Computed values

According to rVV10, a neutral Sn vacancy (site 1 of 2) in SSe7Sn2Ti2 (space group P3m1) (36-atom cell, μi = μi(pure element)) has a defect formation energy of 3.48 eV. According to r2SCAN, Rb substituting for K in KAg2 (space group P63/mmc) (1 in 12) has a unit cell dimension a of 5.812 Å, a unit-cell edge length c of 9.940 Å, a ⟨dNN⟩ (dopant site, 16-fold coordination) of 3.526 Å and a volumetric strain based on volume per atom of 0.608 %. According to r2SCAN-L, Sc5CSe4 (space group I4/m) has an electronic density of states near the Fermi level (within about 0.4 eV) of 0.491 states/eV per atom. According to PET-OMat-S (machine-learned potential), a neutral Ga-on-Al antisite in HfGaAl2 (space group I4/mmm) (36-atom cell, from the pure elements) has a defect formation energy of 0.01 eV. At the r2SCAN+rVV10 level, Au replacing Co in Co2Si2Zr (space group I4/mmm) (on 1 of 10 sublattice sites) shows a substitution energy E_sub of 1.61 eV. According to PBEsol+SOC, O4TaTi (010) (space group P2/c) (5.6 Å thick film) has an electronic density of states near the Fermi level (within about 0.2 eV) of 0.513 states/eV per atom, a maximum atom-resolved spin moment of 0.769 Bohr magnetons and a max. abs. orbital moment on a single atom of 0.054 Bohr magnetons. At the PBEsol level, Al4RuSc5 (110) (space group P4/mmm) (7.0 Å thick film) shows an electronic density of states near the Fermi level (within about 0.2 eV) of 0.921 states/eV per atom. At the SevenNet-l3i5 (machine-learned potential) level, S replacing Se (site 3 of 4) in Mo3Se8Ta (space group Pmm2) (on 1 of 16 sublattice sites) (remark: doubtful: it includes the strain energy of another functional's geometry) shows a substitution energy E_sub of -0.14 eV. According to HSE03, 2H-S2Ta (space group P63/mmc) has an electronic density of states near the Fermi level (within about 0.4 eV) of 0.563 states/eV per atom. At the MS-B86bl level, Au2InSb (110) (space group P4/mmm) (11.2 Å thick film) (remark: doubtful) shows a work function Φ of 4.34 eV. At the PBEsol level, Al2BaSn2 (space group I4/mmm) shows an elastic stiffness coefficient c33 of 56.67 GPa, an elastic stiffness coefficient c44 of 12.08 GPa, a Poisson's ratio (Voigt–Reuss–Hill average) of 0.368, a speed of sound (longitudinal, polycrystalline) of 3.396 km s⁻¹, a polycrystalline transverse sound velocity of 1.554 km s⁻¹ and a Debye temperature ΘD from the average sound velocity of 173.9 K. At the MACE-MPA-0 (machine-learned potential) level, Si substituting for Zn (12-fold site) in Zr3Zn3N (space group Fd-3m) (1 in 12) shows a substitution energy E_sub of -0.50 eV. According to r2SCAN, CrIr (11-20) (space group P-6m2) (12.0 Å thick film) (remark: doubtful: the cells may be in different spin or electronic states, so their differences needn't come from the stated change) has an average nearest-neighbor distance of 2.483 Å, a slab thickness d between the centres of the outermost atoms of 10.56 Å and a shortest interatomic contact of 2.328 Å. According to MACE-MPA-0 (machine-learned potential), cubic AlLaO3 has a V/N of 11.1 Å³/atom. As measured, AlLaO3 (Pm-3m) has a volume of 11.11 Å³/atom (diffraction). At the PBEsol level, Cr replacing Mn in AsBiMnO5 (space group P-1) (on 1 of 4 sublattice sites) shows a calculated max. energy gap near EF of 0.798 eV and a calculated energy gap between occupied and unoccupied states of 0.000 eV. At the HSE06 level, a neutral interstitial O atom in Ir4Rh5 (space group I4/mmm) (27-atom supercell) shows an electronic density of states near the Fermi level (within about 0.4 eV) of 0.921 states/eV per atom.